Au4 C3 Ti4 (space group P4/mmm) by r²SCAN (remark: the magnetic order is undecided) => maximum local magnetic moment 0.63 μB, magnetization 0.06 T, absolute value of the spin polarization at E_F 17 %, energy of the lowest non-ferromagnetic order relative to the ferromagnetic state 1 meV per magnetic atom
1T-manganese(IV) oxide (space group P-3m1) by r2SCAN+U => maximum local magnetic moment 2.71 μB, magnetization 1.05 T, energy of the lowest non-ferromagnetic order relative to the ferromagnetic state 1 meV per magnetic atom; vs experiment: MnO2 (P42/mnm): ordered moment = 2.34 μB (for Mn)